Compound, Symmetry, System, Method, Remark, Result, experiment
CoNi4Si10, R-3m, at 6 GPa, DFT-PBEsol, -, mean atomic volume 12 Å³ per atom, -
Bi₂MgTiZr₂, Immm, "under biaxial strain of +2% in the (001) plane, other dimensions fixed", DFT-PBE, -, average nearest-neighbor distance ⟨dNN⟩ 3.034 Å; minimum distance from Ti to its nearest neighbors 3.109 Å; maximum distance from Ti to its first-shell neighbors 3.132 Å, -
CSn, P6₃mc, -, DFT-PBEsol, doubtful, average electronic part of the relative permittivity 10.12; isotropically averaged refractive index n(λ → ∞) 3.180, -
AsCaIn, P6̄2m, -, MS2, doubtful: it includes the strain energy of another functional's geometry, formation enthalpy -0.6 eV per atom, -
IrRh, P4/mmm, biaxially strained by -1.5% in the (001) plane, DFT-PBE, -, "near-Fermi-level density of states (DOS, window half-width ≈ 0.2 eV) 1.143 states/eV per atom; mean magnitude of the group velocity on the Fermi surface 5.977 10⁵ m/s; E_strained − E_unstrained 11.72 meV per atom; half-trace of the in-plane stress tensor (compression negative) -8.852 GPa", -
B2 CoFe, Pm3̄m, -, DFT-PBE, -, formation enthalpy -0.1 eV per atom, -
CTaW, P3m1, lattice parameters set to HfWC values, PET-OMAD-S (machine-learned potential), -, elastic stiffness constant C44 67.65 GPa; ν_VRH 0.305; longitudinal wave speed cL in a polycrystal 4.654 km s⁻¹; shear sound speed (polycrystalline) 2.465 km s⁻¹; θD^el 342.4 K, -
Hf₂I₃P₃, Pm, -, r²SCAN+D3(BJ), -, "near-Fermi-level density of states (DOS, window half-width ≈ 0.2 eV) 0.168 states/eV per atom", -
BaC₂Cl₂N₂S₂Sn, Pm, biaxially strained by -1.6% in the (001) plane, DFT-PBEsol, -, calculated Eg^dir 2.713 eV, -
Ta2Nb5P7, C2/m, -, MACE-MPA-0 (machine-learned potential), -, G_Hill 69.05 GPa; Young's modulus (Voigt–Reuss–Hill average) 177.8 GPa, -
Al₃AsP₂, I4̄m2, -, vdW-DF2, -, bulk modulus B0 66 GPa, -
ordered Hg₀.₅Zn₀.₅S, P2, +2.4% strain applied along the [001] axis, PET-OMAD-S (machine-learned potential), -, mean atomic volume 20 Å³ per atom, -
Ga2AlN3, P3m1, "+4.5% biaxial strain in the (0001) plane, other dimensions held", HSE06@PBE, -, calculated band gap 2.8 eV, "Ga2AlN3 (alloy, P63mc): band gap 4.09 eV (film, photoluminescence peak)"
B20 NiSi, P213, +3.6% uniaxial strain along [111], DFT-PBEsol, -, cell parameter a 4.489 Å; ρ 6.380 g/cc; average nearest-neighbor distance ⟨dNN⟩ 2.349 Å; minimum distance from Si to its nearest neighbors 2.335 Å; maximum distance from Si to its first-shell neighbors 2.456 Å; mean lateral strain ε_lat -1.142 %, unstrained NiSi (Pnma): density 5.927 g/cm³ (X-ray)
Al₃Cu₄PtRu₄, Cm, "under biaxial strain of +2% in the (001) plane, other dimensions fixed", DFT-PBE, -, "near-Fermi-level density of states (DOS, window half-width ≈ 0.4 eV) 0.843 states/eV per atom; spin polarisation near the Fermi level -3.44 %; highest spin magnetic moment among all atomic sites 0.333 μB; E_strained − E_unstrained 12.41 meV per atom; half-trace of the in-plane stress tensor (compression negative) 6.924 GPa", -
MoNbSi₄, Cmmm, lattice parameters set to CoMoSi₄ values, PET-OMat-S (machine-learned potential), -, bulk modulus B0 258 GPa, -
C₅Mo₂Ta₂W, P3m1, biaxially strained by +2% in the (0001) plane, vdW-DF-C09, -, "near-Fermi-level density of states (DOS, window half-width ≈ 0.2 eV) 0.413 states/eV per atom", -
Cd₂MgMoO₆, I4/m, -, HSE06@PBE, -, calculated Eg^dir 3.173 eV, -
TiSiO4, F-43m, started as I-4, DFT-PBEsol, -, lowest optical phonon frequency at Γ (imaginary shown as negative) 17.73 cm-1; average electronic part of the relative permittivity 2.597; isotropically averaged refractive index n(λ → ∞) 1.612; birefringence (ne − no) 0.000, -
ordered Cs₀.₂Rb₀.₈, C2/m, -, DFT (LDA), -, mean atomic volume 81 Å³ per atom, -
NaSb, P4/mmm, -, DFT-PBEsol, -, formation enthalpy -0.3 eV per atom, "NaSb (P21/c): formation enthalpy -62.75 kJ/mol (298.15 K, National Bureau of Standards selected value)"
ordered W₀.₅Mo₀.₅Te₂, P6̄m2, -, optB88-vdW, -, CBM effective mass 0.82 m_0, -
ordered Ge₁.₅Si₁.₅N₄, Pm, "[100] axis strained by +1.5%, remaining dimensions unchanged", PET-OMAD-S+D3(BJ) (machine-learned potential), -, E_strained − E_unstrained 2.600 meV per atom; applied uniaxial stress (σ > 0 for tension) 4.949 GPa, -
ferroelectric LiNbO₃, -, relaxed from R3c, WC, doubtful: it includes the strain energy of another functional's geometry, relative energy vs. the C2/m polymorph -47.13 meV per atom, -